Computed values

* tetragonal Ag3Hg2In3Te8 (space group P-4): HSE lattice thermal conductivity along a at 300 K by the Boltzmann equation in HSE06 1.30 W/(m K), lattice thermal conductivity along b at 300 K by the Boltzmann equation in HSE06 1.30 W/(m K), lattice thermal conductivity along c at 300 K by the Boltzmann equation in HSE06 1.15 W/(m K), free path beyond which half of the heat is carried at 300 K by the Boltzmann equation in HSE06 109.5 nm, mean lattice thermal conductivity with one isotope of each element at 300 K by the Boltzmann equation in HSE06 1.25 W/(m K), share of the heat-carrying phonons' scattering that is by four-phonon collisions at 300 K by the Boltzmann equation in HSE06 27.0 %
* monoclinic SnAsN3 (space group P2_1): HSE lattice thermal conductivity along a at 300 K by the Boltzmann equation in HSE06 10.80 W/(m K), lattice thermal conductivity along b at 300 K by the Boltzmann equation in HSE06 12.12 W/(m K), lattice thermal conductivity along c at 300 K by the Boltzmann equation in HSE06 9.95 W/(m K), free path beyond which half of the heat is carried at 300 K by the Boltzmann equation in HSE06 128.3 nm, mean lattice thermal conductivity with one isotope of each element at 300 K by the Boltzmann equation in HSE06 11.42 W/(m K), share of the heat-carrying phonons' scattering that is by four-phonon collisions at 300 K by the Boltzmann equation in HSE06 15.2 %
* tetragonal AgAlSiTe4 (space group I-4): HSE lattice thermal conductivity along a at 300 K by the Boltzmann equation in HSE06 2.24 W/(m K), lattice thermal conductivity along b at 300 K by the Boltzmann equation in HSE06 2.24 W/(m K), lattice thermal conductivity along c at 300 K by the Boltzmann equation in HSE06 2.42 W/(m K), free path beyond which half of the heat is carried at 300 K by the Boltzmann equation in HSE06 84.4 nm, mean lattice thermal conductivity with one isotope of each element at 300 K by the Boltzmann equation in HSE06 2.33 W/(m K), share of the heat-carrying phonons' scattering that is by four-phonon collisions at 300 K by the Boltzmann equation in HSE06 11.1 %
* orthorhombic dineodymium trisulfide: HSE lattice thermal conductivity along a at 300 K by the Boltzmann equation in HSE06 2.34 W/(m K), lattice thermal conductivity along b at 300 K by the Boltzmann equation in HSE06 3.72 W/(m K), lattice thermal conductivity along c at 300 K by the Boltzmann equation in HSE06 1.78 W/(m K), free path beyond which half of the heat is carried at 300 K by the Boltzmann equation in HSE06 22.8 nm, mean lattice thermal conductivity with one isotope of each element at 300 K by the Boltzmann equation in HSE06 2.64 W/(m K), share of the heat-carrying phonons' scattering that is by four-phonon collisions at 300 K by the Boltzmann equation in HSE06 4.5 % [experiment: thermal conductivity 2.26 W/(m K) (α, 300 K), thermal conductivity 2.26 W/(m K) (α, 300 K, approximate)]
* cubic Fe2GeO4 (iron(II) orthogermanate) (space group Fd-3m): HSE (remark: without scattering by spins, k-mesh untested) lattice thermal conductivity along a at 300 K by the Boltzmann equation in HSE06 11.89 W/(m K), lattice thermal conductivity along b at 300 K by the Boltzmann equation in HSE06 11.89 W/(m K), lattice thermal conductivity along c at 300 K by the Boltzmann equation in HSE06 10.77 W/(m K), mean lattice thermal conductivity with one isotope of each element at 300 K by the Boltzmann equation in HSE06 11.61 W/(m K), lattice thermal conductivity in its best direction at 300 K by the Boltzmann equation in HSE06 11.89 W/(m K)
* CuGa5Se8 (space group P-42m): HSE lattice thermal conductivity along a at 300 K by the Boltzmann equation in HSE06 7.01 W/(m K), lattice thermal conductivity along b at 300 K by the Boltzmann equation in HSE06 7.01 W/(m K), lattice thermal conductivity along c at 300 K by the Boltzmann equation in HSE06 3.96 W/(m K), free path beyond which half of the heat is carried at 300 K by the Boltzmann equation in HSE06 101.3 nm, mean lattice thermal conductivity with one isotope of each element at 300 K by the Boltzmann equation in HSE06 6.11 W/(m K), share of the heat-carrying phonons' scattering that is by four-phonon collisions at 300 K by the Boltzmann equation in HSE06 9.4 %
* scheelite-type strontium molybdate(VI) (space group I4_1/a): HSE lattice thermal conductivity along a at 300 K by the Boltzmann equation in HSE06 3.18 W/(m K), lattice thermal conductivity along b at 300 K by the Boltzmann equation in HSE06 3.18 W/(m K), lattice thermal conductivity along c at 300 K by the Boltzmann equation in HSE06 2.75 W/(m K), free path beyond which half of the heat is carried at 300 K by the Boltzmann equation in HSE06 11.6 nm, mean lattice thermal conductivity with one isotope of each element at 300 K by the Boltzmann equation in HSE06 3.09 W/(m K), share of the heat-carrying phonons' scattering that is by four-phonon collisions at 300 K by the Boltzmann equation in HSE06 9.6 % [experiment: thermal conductivity 4.2 W/(m K) (in the basal plane, 300 K), thermal conductivity 0.041 W/(cm K) (scheelite, single crystal, along c)]
* monoclinic LaMoN3 (space group C2/c): HSE lattice thermal conductivity along a at 300 K by the Boltzmann equation in HSE06 2.99 W/(m K), lattice thermal conductivity along b at 300 K by the Boltzmann equation in HSE06 2.57 W/(m K), lattice thermal conductivity along c at 300 K by the Boltzmann equation in HSE06 4.67 W/(m K), free path beyond which half of the heat is carried at 300 K by the Boltzmann equation in HSE06 14.8 nm, mean lattice thermal conductivity with one isotope of each element at 300 K by the Boltzmann equation in HSE06 3.49 W/(m K), share of the heat-carrying phonons' scattering that is by four-phonon collisions at 300 K by the Boltzmann equation in HSE06 7.0 %
* orthorhombic TiGeO4 (space group Cmmm): HSE lattice thermal conductivity along a at 300 K by the Boltzmann equation in HSE06 13.90 W/(m K), lattice thermal conductivity along b at 300 K by the Boltzmann equation in HSE06 16.12 W/(m K), lattice thermal conductivity along c at 300 K by the Boltzmann equation in HSE06 26.88 W/(m K), free path beyond which half of the heat is carried at 300 K by the Boltzmann equation in HSE06 24.9 nm, mean lattice thermal conductivity with one isotope of each element at 300 K by the Boltzmann equation in HSE06 19.26 W/(m K), share of the heat-carrying phonons' scattering that is by four-phonon collisions at 300 K by the Boltzmann equation in HSE06 7.3 %
* beta-lanthanum scandium borate (space group R32): HSE lattice thermal conductivity along a at 300 K by the Boltzmann equation in HSE06 3.47 W/(m K), lattice thermal conductivity along b at 300 K by the Boltzmann equation in HSE06 3.47 W/(m K), lattice thermal conductivity along c at 300 K by the Boltzmann equation in HSE06 3.49 W/(m K), free path beyond which half of the heat is carried at 300 K by the Boltzmann equation in HSE06 7.3 nm, mean lattice thermal conductivity with one isotope of each element at 300 K by the Boltzmann equation in HSE06 3.53 W/(m K), share of the heat-carrying phonons' scattering that is by four-phonon collisions at 300 K by the Boltzmann equation in HSE06 23.0 % [experiment: LaSc3(BO3)4 (monoclinic, C2/c): thermal conductivity 3.2 W/(m K) (single crystal, 300 K, undoped)]
* Sr2CuO3 (space group Immm): HSE (remark: without scattering by spins) lattice thermal conductivity along a at 300 K by the Boltzmann equation in HSE06 6.93 W/(m K), lattice thermal conductivity along b at 300 K by the Boltzmann equation in HSE06 9.60 W/(m K), lattice thermal conductivity along c at 300 K by the Boltzmann equation in HSE06 8.22 W/(m K), mean lattice thermal conductivity with one isotope of each element at 300 K by the Boltzmann equation in HSE06 8.29 W/(m K), lattice thermal conductivity in its best direction at 300 K by the Boltzmann equation in HSE06 9.60 W/(m K)
* tetragonal ordered Mg0.25Cd0.25Zn0.5S (space group I-42m): HSE lattice thermal conductivity along a at 300 K by the Boltzmann equation in HSE06 11.97 W/(m K), lattice thermal conductivity along b at 300 K by the Boltzmann equation in HSE06 11.97 W/(m K), lattice thermal conductivity along c at 300 K by the Boltzmann equation in HSE06 11.51 W/(m K), free path beyond which half of the heat is carried at 300 K by the Boltzmann equation in HSE06 231.5 nm, mean lattice thermal conductivity with one isotope of each element at 300 K by the Boltzmann equation in HSE06 12.23 W/(m K), share of the heat-carrying phonons' scattering that is by four-phonon collisions at 300 K by the Boltzmann equation in HSE06 11.6 %
* tetragonal Ga2GeSe (space group I-42d): HSE lattice thermal conductivity along a at 300 K by the Boltzmann equation in HSE06 9.18 W/(m K), lattice thermal conductivity along b at 300 K by the Boltzmann equation in HSE06 9.18 W/(m K), lattice thermal conductivity along c at 300 K by the Boltzmann equation in HSE06 8.99 W/(m K), free path beyond which half of the heat is carried at 300 K by the Boltzmann equation in HSE06 85.8 nm, mean lattice thermal conductivity with one isotope of each element at 300 K by the Boltzmann equation in HSE06 9.31 W/(m K), share of the heat-carrying phonons' scattering that is by four-phonon collisions at 300 K by the Boltzmann equation in HSE06 9.7 %
* monoclinic ZrNF (zirconium nitride fluoride) (space group P2_1/c): HSE lattice thermal conductivity along a at 300 K by the Boltzmann equation in HSE06 3.64 W/(m K), lattice thermal conductivity along b at 300 K by the Boltzmann equation in HSE06 6.55 W/(m K), lattice thermal conductivity along c at 300 K by the Boltzmann equation in HSE06 7.96 W/(m K), free path beyond which half of the heat is carried at 300 K by the Boltzmann equation in HSE06 5.3 nm, mean lattice thermal conductivity with one isotope of each element at 300 K by the Boltzmann equation in HSE06 6.10 W/(m K), share of the heat-carrying phonons' scattering that is by four-phonon collisions at 300 K by the Boltzmann equation in HSE06 8.3 %
* spinel ZnIn2O4 (space group Fd-3m): HSE lattice thermal conductivity along a at 300 K by the Boltzmann equation in HSE06 16.98 W/(m K), lattice thermal conductivity along b at 300 K by the Boltzmann equation in HSE06 16.98 W/(m K), lattice thermal conductivity along c at 300 K by the Boltzmann equation in HSE06 16.98 W/(m K), free path beyond which half of the heat is carried at 300 K by the Boltzmann equation in HSE06 113.6 nm, mean lattice thermal conductivity with one isotope of each element at 300 K by the Boltzmann equation in HSE06 17.20 W/(m K), share of the heat-carrying phonons' scattering that is by four-phonon collisions at 300 K by the Boltzmann equation in HSE06 5.3 %
* monoclinic Ca2FeNbO6 (space group P2_1/c): HSE (remark: without scattering by spins) lattice thermal conductivity along a at 300 K by the Boltzmann equation in HSE06 4.78 W/(m K), lattice thermal conductivity along b at 300 K by the Boltzmann equation in HSE06 4.28 W/(m K), lattice thermal conductivity along c at 300 K by the Boltzmann equation in HSE06 4.72 W/(m K), mean lattice thermal conductivity with one isotope of each element at 300 K by the Boltzmann equation in HSE06 4.62 W/(m K), lattice thermal conductivity in its best direction at 300 K by the Boltzmann equation in HSE06 4.82 W/(m K)
* tetragonal In2SnTe (space group I-42d): HSE lattice thermal conductivity along a at 300 K by the Boltzmann equation in HSE06 4.13 W/(m K), lattice thermal conductivity along b at 300 K by the Boltzmann equation in HSE06 4.13 W/(m K), lattice thermal conductivity along c at 300 K by the Boltzmann equation in HSE06 3.76 W/(m K), free path beyond which half of the heat is carried at 300 K by the Boltzmann equation in HSE06 77.6 nm, mean lattice thermal conductivity with one isotope of each element at 300 K by the Boltzmann equation in HSE06 4.04 W/(m K), share of the heat-carrying phonons' scattering that is by four-phonon collisions at 300 K by the Boltzmann equation in HSE06 18.0 %
* B20 RuGe (space group P213): HSE lattice thermal conductivity along a at 300 K by the Boltzmann equation in HSE06 11.66 W/(m K), lattice thermal conductivity along b at 300 K by the Boltzmann equation in HSE06 11.66 W/(m K), lattice thermal conductivity along c at 300 K by the Boltzmann equation in HSE06 11.66 W/(m K), free path beyond which half of the heat is carried at 300 K by the Boltzmann equation in HSE06 41.3 nm, mean lattice thermal conductivity with one isotope of each element at 300 K by the Boltzmann equation in HSE06 12.38 W/(m K), share of the heat-carrying phonons' scattering that is by four-phonon collisions at 300 K by the Boltzmann equation in HSE06 3.7 %
* orthorhombic Y3GaO6 (space group Cmc2_1): HSE lattice thermal conductivity along a at 300 K by the Boltzmann equation in HSE06 4.64 W/(m K), lattice thermal conductivity along b at 300 K by the Boltzmann equation in HSE06 3.50 W/(m K), lattice thermal conductivity along c at 300 K by the Boltzmann equation in HSE06 6.22 W/(m K), free path beyond which half of the heat is carried at 300 K by the Boltzmann equation in HSE06 36.6 nm, mean lattice thermal conductivity with one isotope of each element at 300 K by the Boltzmann equation in HSE06 4.79 W/(m K), share of the heat-carrying phonons' scattering that is by four-phonon collisions at 300 K by the Boltzmann equation in HSE06 5.8 %
* rhombohedral ordered In0.5Al0.5Sb (space group R3m): HSE lattice thermal conductivity along a at 300 K by the Boltzmann equation in HSE06 20.68 W/(m K), lattice thermal conductivity along b at 300 K by the Boltzmann equation in HSE06 20.68 W/(m K), lattice thermal conductivity along c at 300 K by the Boltzmann equation in HSE06 14.73 W/(m K), free path beyond which half of the heat is carried at 300 K by the Boltzmann equation in HSE06 165.3 nm, mean lattice thermal conductivity with one isotope of each element at 300 K by the Boltzmann equation in HSE06 18.91 W/(m K), share of the heat-carrying phonons' scattering that is by four-phonon collisions at 300 K by the Boltzmann equation in HSE06 15.7 %
* O3-type NaCrS2 (space group R-3m): HSE (remark: without scattering by spins) lattice thermal conductivity along a at 300 K by the Boltzmann equation in HSE06 11.64 W/(m K), lattice thermal conductivity along b at 300 K by the Boltzmann equation in HSE06 11.64 W/(m K), lattice thermal conductivity along c at 300 K by the Boltzmann equation in HSE06 3.53 W/(m K), mean lattice thermal conductivity with one isotope of each element at 300 K by the Boltzmann equation in HSE06 9.02 W/(m K), lattice thermal conductivity in its best direction at 300 K by the Boltzmann equation in HSE06 11.64 W/(m K)
* tetragonal AgCd2AlS4 (space group I-42m): HSE lattice thermal conductivity along a at 300 K by the Boltzmann equation in HSE06 2.92 W/(m K), lattice thermal conductivity along b at 300 K by the Boltzmann equation in HSE06 2.92 W/(m K), lattice thermal conductivity along c at 300 K by the Boltzmann equation in HSE06 2.74 W/(m K), free path beyond which half of the heat is carried at 300 K by the Boltzmann equation in HSE06 116.2 nm, mean lattice thermal conductivity with one isotope of each element at 300 K by the Boltzmann equation in HSE06 2.87 W/(m K), share of the heat-carrying phonons' scattering that is by four-phonon collisions at 300 K by the Boltzmann equation in HSE06 25.5 %
* SrMgCrF7 (space group P21/c): HSE (remark: without scattering by spins) lattice thermal conductivity along a at 300 K by the Boltzmann equation in HSE06 1.00 W/(m K), lattice thermal conductivity along b at 300 K by the Boltzmann equation in HSE06 1.21 W/(m K), lattice thermal conductivity along c at 300 K by the Boltzmann equation in HSE06 1.39 W/(m K), mean lattice thermal conductivity with one isotope of each element at 300 K by the Boltzmann equation in HSE06 1.21 W/(m K), lattice thermal conductivity in its best direction at 300 K by the Boltzmann equation in HSE06 1.41 W/(m K)
* langasite-type Ca3Al3NbSi2O14: HSE lattice thermal conductivity along a at 300 K by the Boltzmann equation in HSE06 1.65 W/(m K), lattice thermal conductivity along b at 300 K by the Boltzmann equation in HSE06 1.65 W/(m K), lattice thermal conductivity along c at 300 K by the Boltzmann equation in HSE06 1.90 W/(m K), free path beyond which half of the heat is carried at 300 K by the Boltzmann equation in HSE06 1.4 nm, mean lattice thermal conductivity with one isotope of each element at 300 K by the Boltzmann equation in HSE06 1.75 W/(m K), share of the heat-carrying phonons' scattering that is by four-phonon collisions at 300 K by the Boltzmann equation in HSE06 19.1 %